compound	symmetry	case	functional	remark	volume [Å^3/atom]	experiment
CaGa2Al2	P4/nmm	-	r2SCAN meta-GGA	-	20.1	CaGa2Al2 (I4/mmm): volume = 20.16 Å³/atom (diffraction)
NiAgAl	Cmcm	-	HSE06 hybrid DFT	doubtful: it relaxed to a cell whose proportions differ from the given one's by over 8%	14.5	-
Mg2Au4SeS7	P1	-	HSE06 hybrid DFT	-	19.7	-
L21 Cu2InSc	-	-	PET-OMAD-S (machine-learned potential)	-	15.7	volume = 16.09 Å³/atom (diffraction)
Al3Ta4	P6/mmm, hexagonal	-	TM	-	16.4	-
CuAl5	C2/m	-	HSE06 hybrid DFT	-	15.5	-
ZrNi2Si2	I4/mmm	-0.75% uniaxial strain along [001]	PET-OMAD-S (machine-learned potential)	-	13.4	unstrained ZrNi2Si2 (I4/mmm): volume = 13.61 Å³/atom (diffraction)
C2MoW	P6_3/mmc, hexagonal	-	r2SCAN meta-GGA	-	10.4	-
AlB2-type zirconium diboride	P6/mmm, hexagonal	-	HSE06 hybrid DFT	-	10.2	volume = 10.18 Å³/atom (diffraction)
GeSi8Sn	R3m, rhombohedral	-	GFN1-xTB (tight binding)	-	23.0	-
Cd5S4Te	I-4	-	DFT (PBEsol)	-	26.3	-
BaBrH3Sr	C2/m, monoclinic	-	PET-OMat-S (machine-learned potential)	-	20.4	-
SmOBr (samarium oxybromide)	P4/nmm, tetragonal	-	DFT (PBEsol)	-	20.1	volume = 20.50 Å³/atom (diffraction)
ScZnGaSi	Pmmm	-	DFT (PBEsol)	-	15.7	-
Cs2I5In2K	C2/m, monoclinic	-	PET-MAD-S 1.6 (machine-learned potential)	-	48.5	-
BaSnN	P42/mmc	-	DFT (PBEsol)	-	23.8	-
Al3As2N	I-4m2, tetragonal	-	mBEEF	-	17.6	-
Be2Zn	Fd-3m, cubic	-	DFT-LDA	-	9.3	-
AgCl5Li4	R3m, rhombohedral	-	r2SCAN+D4	-	21.3	-
GeSi2	I-4m2, tetragonal	biaxial ε_∥ = -1%, (001) plane	Tersoff (force field)	-	20.6	-
Si2V2W	P4/mbm, tetragonal	-	optB86b-vdW	-	13.5	-
anti-CdI2-type dititanium oxide	-	uniaxial [1-100] strain of +2%	r2SCAN+D3(BJ)-ATM	-	12.1	-
YPd2Sn	Fm-3m	-	HSE06 hybrid DFT	-	19.2	volume = 18.96 Å³/atom (diffraction)
Mg5S3Se2	I-4m2, tetragonal	-	rMS-RPBEl	-	24.9	-